## orthorhombic Mg5Cd [Amm2]
hybrid DFT (HSE06) results
volume: 22 Å^3/atom

## orthorhombic In5GaP4Sb2 [Pmm2], (010)-plane biaxial strain: +1.6%
MACE-MPA-0 (machine-learned potential) results
volume: 29 Å^3/atom

## Zr3Ge4 [Cmcm]
DFT (PBEsol) results
volume: 18 Å^3/atom

## tetragonal ordered Zr4FeIn0.5Ga2.5 [I4/mmm]
DFT (PBEsol) results
volume: 18 Å^3/atom

## tetragonal Mn2Fe3Co5 [P4/mmm], 12 GPa
MACE-MPA-0 (machine-learned potential) results
volume: 10 Å^3/atom

## cubic Pt7Sb [Fm-3m]
DFT (r2SCAN) results
volume: 16 Å^3/atom

## rhombohedral ordered Na0.25Li0.75AuBr2 [R-3m], (0001)-plane biaxial strain: +2.4%
DFT (PBEsol) results
volume: 29 Å^3/atom

## tetragonal Ba2ScSnO6 [P4/mmm], P4/mmm-ordered, unlike-pair fraction 33%
PET-OMat-S (machine-learned potential) results
volume: 15 Å^3/atom

## Ba2CdAs2 [Ibam]
PET-OMAD-S (machine-learned potential) results
volume: 32 Å^3/atom
measured: Ba2CdAs2 (Cmc21): volume 32.18 Å³/atom (150 K, diffraction)

## monoclinic CdTiSi2O7 [C2]
DFT (r2SCAN) results
volume: 11 Å^3/atom

## Pd4Al [I4/m]
PET-OMat-S (machine-learned potential) results
volume: 15 Å^3/atom

## orthorhombic SiSe2 [C222_1]
PET-OMat-S (machine-learned potential) results
volume: 30 Å^3/atom
measured: SiSe2 (Ibam): volume 28.28 Å³/atom (diffraction)

## monoclinic Hg2SO4 [P2/c]
rev-vdW-DF2 results
volume: 17 Å^3/atom
measured: volume 16.61 Å³/atom (diffraction)

## trigonal KMoOsO6 [P-31c]
DFT (r2SCAN) results
volume: 15 Å^3/atom

## AgCuPdSn [Pmmm]
r2SCAN+rVV10 results
volume: 16 Å^3/atom

## monoclinic C6H2F4 [P2_1/c]
r2SCAN+D3(BJ) results
volume: 11 Å^3/atom
measured: volume 11.81 Å³/atom (173 K, diffraction)

## Cd7SSe5Te [R3m]
DFT (r2SCAN) results
volume: 23 Å^3/atom

## monoclinic ordered Mg0.25Hg0.25Zn0.5S0.75Se0.25 [Cm]
r2SCAN+rVV10 results
volume: 22 Å^3/atom

## ZrTiPd2Si2 [R3m]
DFT (PBEsol) results
volume: 17 Å^3/atom

## rhombohedral BaPbSn2O6 [R32]
DFT (r2SCAN) results
volume: 14 Å^3/atom

## monoclinic MoAs2 [C2/m]
PET-OMAD-S (machine-learned potential) results
volume: 17 Å^3/atom
measured: MoAs2 (C2): volume 16.77 Å³/atom (diffraction)

## trigonal Hg5ZnSe5Te [P3], (0001)-plane biaxial strain: +2%
OFR2 results
volume: 29 Å^3/atom

## trigonal Pt2Al3 [P-3m1]
PET-OMat-S (machine-learned potential) results
volume: 16 Å^3/atom

## C10H6N2O4 [P-1], at 1.5 GPa
optPBE-vdW results
volume: 9 Å^3/atom
measured: C10H6N2O4 (P-1) at ambient pressure: volume 10.78 Å³/atom (diffraction)

## monoclinic TiMo2Si3Ge3 [C2], +2.4% strain applied along the [010] axis
PET-OMAD-S (machine-learned potential) results
volume: 14 Å^3/atom

## orthorhombic Co3Ni2GeSi4 [Amm2]
GAM results
volume: 11 Å^3/atom

## SiO2 [Cc], -0.75% biaxial strain in the (001) plane
DFT (PBEsol) results
volume: 15 Å^3/atom
measured: unstrained SiO2 (Cc): volume 14.74 Å³/atom (diffraction)

## monoclinic Ge3C4 [C2/m]
GFN1-xTB (tight binding) results
volume: 12 Å^3/atom

## tetragonal Mn13CoIr2 [P4/mmm]
DFT (PBEsol) results
remark: doubtful
volume: 11 Å^3/atom

## C3H8ClNO4 [P21/c]
r2SCAN+D3(BJ) results
volume: 9 Å^3/atom
measured: volume 9.71 Å³/atom (293 K, diffraction)

## NbNiSi [Imma]
DFT (r2SCAN) results
volume: 13 Å^3/atom

## tetragonal Ag2FeCuAs2O8 [P-4]
DFT (PBEsol) results
volume: 14 Å^3/atom